PtIn6Ga2O8 [Fm-3m] was studied in r2SCAN, harmonic, where its minimum optical phonon frequency at q = 0 (r2SCAN, imaginary given as negative) equals 69 1/cm, its highest zone-centre mode frequency from r²SCAN, neglecting LO–TO splitting equals 626 1/cm, its DFT (r2SCAN) frequency of the lowest-lying period-doubling lattice mode (imaginary taken as negative) equals 67 1/cm, its r2SCAN imaginary soft-mode frequency (most negative value, 0 if none) equals 0 1/cm, its ω_max (r2SCAN) equals 626 1/cm and its average phonon frequency ⟨ω⟩ calculated with r2SCAN equals 283 1/cm.
Within r2SCAN, harmonic, LuNbC₂ [R-3m, rhombohedral] is found to have a minimum optical phonon frequency at q = 0 (r2SCAN, imaginary given as negative) of 136 1/cm, a highest zone-centre mode frequency from r²SCAN, neglecting LO–TO splitting of 679 1/cm, a DFT (r2SCAN) frequency of the lowest-lying period-doubling lattice mode (imaginary taken as negative) of 82 1/cm, a r2SCAN imaginary soft-mode frequency (most negative value, 0 if none) of 0 1/cm, an ω_max (r2SCAN) of 679 1/cm and an average phonon frequency ⟨ω⟩ calculated with r2SCAN of 351 1/cm.
Sc₅N₄ [C2/m, monoclinic] was studied in r2SCAN, harmonic, where its minimum optical phonon frequency at q = 0 (r2SCAN, imaginary given as negative) equals 207 1/cm, its highest zone-centre mode frequency from r²SCAN, neglecting LO–TO splitting equals 584 1/cm, its DFT (r2SCAN) frequency of the lowest-lying period-doubling lattice mode (imaginary taken as negative) equals 114 1/cm, its r2SCAN imaginary soft-mode frequency (most negative value, 0 if none) equals 0 1/cm, its ω_max (r2SCAN) equals 587 1/cm and its average phonon frequency ⟨ω⟩ calculated with r2SCAN equals 361 1/cm.
Within r2SCAN, harmonic, anosovite-type Ta₃N₅ is found to have a minimum optical phonon frequency at q = 0 (r2SCAN, imaginary given as negative) of 87 1/cm, a highest zone-centre mode frequency from r²SCAN, neglecting LO–TO splitting of 898 1/cm, a DFT (r2SCAN) frequency of the lowest-lying period-doubling lattice mode (imaginary taken as negative) of 54 1/cm, a r2SCAN imaginary soft-mode frequency (most negative value, 0 if none) of 0 1/cm, an ω_max (r2SCAN) of 955 1/cm and an average phonon frequency ⟨ω⟩ calculated with r2SCAN of 401 1/cm. When Ta3N5 (orthorhombic Ta3N5, Cmcm) is measured, the highest zone-centre phonon is 910 cm⁻¹ (film, 300 K, Raman spectroscopy).
Within r2SCAN, harmonic, Ta₂Si [I4/mcm, tetragonal] (element: Ta) is found to have a minimum optical phonon frequency at q = 0 (r2SCAN, imaginary given as negative) of 109 1/cm, a highest zone-centre mode frequency from r²SCAN, neglecting LO–TO splitting of 436 1/cm, a DFT (r2SCAN) frequency of the lowest-lying period-doubling lattice mode (imaginary taken as negative) of 64 1/cm, a r2SCAN imaginary soft-mode frequency (most negative value, 0 if none) of 0 1/cm, an ω_max (r2SCAN) of 446 1/cm and an average phonon frequency ⟨ω⟩ calculated with r2SCAN of 221 1/cm.
Within r2SCAN+rVV10, harmonic, Ca₆Zn₂In [P-62m, hexagonal] is found to have a minimum optical phonon frequency at q = 0 (r2SCAN, imaginary given as negative) of 50 1/cm, a highest zone-centre mode frequency from r²SCAN, neglecting LO–TO splitting of 219 1/cm, a DFT (r2SCAN) frequency of the lowest-lying period-doubling lattice mode (imaginary taken as negative) of 34 1/cm, a r2SCAN imaginary soft-mode frequency (most negative value, 0 if none) of 0 1/cm, an ω_max (r2SCAN) of 220 1/cm and an average phonon frequency ⟨ω⟩ calculated with r2SCAN of 120 1/cm.
KRh₆B₄ [P6/mmm, hexagonal] (at: M) was studied in r2SCAN, harmonic, where its minimum optical phonon frequency at q = 0 (r2SCAN, imaginary given as negative) equals -70 1/cm, its highest zone-centre mode frequency from r²SCAN, neglecting LO–TO splitting equals 705 1/cm, its DFT (r2SCAN) frequency of the lowest-lying period-doubling lattice mode (imaginary taken as negative) equals -84 1/cm, its r2SCAN imaginary soft-mode frequency (most negative value, 0 if none) equals -84 1/cm, its ω_max (r2SCAN) equals 705 1/cm and its lowest phonon frequency at the M point (r2SCAN, negative if imaginary) equals -84 1/cm.
Fe₂CoB₂ [P4/mbm, tetragonal] was studied in r2SCAN, harmonic, where its minimum optical phonon frequency at q = 0 (r2SCAN, imaginary given as negative) equals 183 1/cm, its highest zone-centre mode frequency from r²SCAN, neglecting LO–TO splitting equals 745 1/cm, its DFT (r2SCAN) frequency of the lowest-lying period-doubling lattice mode (imaginary taken as negative) equals 129 1/cm, its r2SCAN imaginary soft-mode frequency (most negative value, 0 if none) equals 0 1/cm, its ω_max (r2SCAN) equals 745 1/cm and its average phonon frequency ⟨ω⟩ calculated with r2SCAN equals 358 1/cm.
ZnTeO₄ [P2₁/c, monoclinic] (element: Te) was studied in r2SCAN+rVV10, harmonic, where its minimum optical phonon frequency at q = 0 (r2SCAN, imaginary given as negative) equals 108 1/cm, its highest zone-centre mode frequency from r²SCAN, neglecting LO–TO splitting equals 777 1/cm, its DFT (r2SCAN) frequency of the lowest-lying period-doubling lattice mode (imaginary taken as negative) equals 72 1/cm, its r2SCAN imaginary soft-mode frequency (most negative value, 0 if none) equals 0 1/cm, its ω_max (r2SCAN) equals 791 1/cm and its average phonon frequency ⟨ω⟩ calculated with r2SCAN equals 381 1/cm.
stannite Cu₂CdSiTe₄ was studied in r2SCAN+rVV10, harmonic, where its minimum optical phonon frequency at q = 0 (r2SCAN, imaginary given as negative) equals 42 1/cm, its highest zone-centre mode frequency from r²SCAN, neglecting LO–TO splitting equals 356 1/cm, its DFT (r2SCAN) frequency of the lowest-lying period-doubling lattice mode (imaginary taken as negative) equals 36 1/cm, its r2SCAN imaginary soft-mode frequency (most negative value, 0 if none) equals 0 1/cm, its ω_max (r2SCAN) equals 363 1/cm and its average phonon frequency ⟨ω⟩ calculated with r2SCAN equals 141 1/cm.
Within r2SCAN, harmonic, B20 RuGe [P2₁3, cubic] is found to have a minimum optical phonon frequency at q = 0 (r2SCAN, imaginary given as negative) of 120 1/cm, a highest zone-centre mode frequency from r²SCAN, neglecting LO–TO splitting of 298 1/cm, a DFT (r2SCAN) frequency of the lowest-lying period-doubling lattice mode (imaginary taken as negative) of 96 1/cm, a r2SCAN imaginary soft-mode frequency (most negative value, 0 if none) of 0 1/cm, an ω_max (r2SCAN) of 314 1/cm and an average phonon frequency ⟨ω⟩ calculated with r2SCAN of 193 1/cm.
CsCl-type RuGa (element: Ru) was studied in r2SCAN, harmonic, where its minimum optical phonon frequency at q = 0 (r2SCAN, imaginary given as negative) equals 220 1/cm, its highest zone-centre mode frequency from r²SCAN, neglecting LO–TO splitting equals 220 1/cm, its DFT (r2SCAN) frequency of the lowest-lying period-doubling lattice mode (imaginary taken as negative) equals 83 1/cm, its r2SCAN imaginary soft-mode frequency (most negative value, 0 if none) equals 0 1/cm, its ω_max (r2SCAN) equals 260 1/cm and its average phonon frequency ⟨ω⟩ calculated with r2SCAN equals 167 1/cm.
TiNb₂C₂ [R-3m, rhombohedral] was studied in r2SCAN, harmonic, where its minimum optical phonon frequency at q = 0 (r2SCAN, imaginary given as negative) equals 123 1/cm, its highest zone-centre mode frequency from r²SCAN, neglecting LO–TO splitting equals 654 1/cm, its DFT (r2SCAN) frequency of the lowest-lying period-doubling lattice mode (imaginary taken as negative) equals 73 1/cm, its r2SCAN imaginary soft-mode frequency (most negative value, 0 if none) equals 0 1/cm, its ω_max (r2SCAN) equals 679 1/cm and its average phonon frequency ⟨ω⟩ calculated with r2SCAN equals 382 1/cm.
Within r2SCAN, harmonic, Tl₆WO₁₂ [R-3, rhombohedral] is found to have a minimum optical phonon frequency at q = 0 (r2SCAN, imaginary given as negative) of -22 1/cm, a highest zone-centre mode frequency from r²SCAN, neglecting LO–TO splitting of 797 1/cm, a DFT (r2SCAN) frequency of the lowest-lying period-doubling lattice mode (imaginary taken as negative) of -47 1/cm, a r2SCAN imaginary soft-mode frequency (most negative value, 0 if none) of -47 1/cm and an ω_max (r2SCAN) of 798 1/cm.
Within r2SCAN, harmonic, MgB₂O₄ [C2/c, monoclinic] is found to have a minimum optical phonon frequency at q = 0 (r2SCAN, imaginary given as negative) of 231 1/cm, a highest zone-centre mode frequency from r²SCAN, neglecting LO–TO splitting of 1144 1/cm, a DFT (r2SCAN) frequency of the lowest-lying period-doubling lattice mode (imaginary taken as negative) of 95 1/cm, a r2SCAN imaginary soft-mode frequency (most negative value, 0 if none) of 0 1/cm, an ω_max (r2SCAN) of 1284 1/cm and an average phonon frequency ⟨ω⟩ calculated with r2SCAN of 625 1/cm.
Within harmonic phonons (r2SCAN+rVV10, with PBEsol+U's Born charges), Tl₃MnO₄ [P6₃, hexagonal] (element: Tl) is found to have a minimum optical phonon frequency at q = 0 (r2SCAN, imaginary given as negative) of 37 1/cm, a highest zone-centre mode frequency from r²SCAN, neglecting LO–TO splitting of 798 1/cm, a DFT (r2SCAN) frequency of the lowest-lying period-doubling lattice mode (imaginary taken as negative) of 17 1/cm, a r2SCAN imaginary soft-mode frequency (most negative value, 0 if none) of 0 1/cm, an ω_max (r2SCAN) of 808 1/cm and an average phonon frequency ⟨ω⟩ calculated with r2SCAN of 250 1/cm.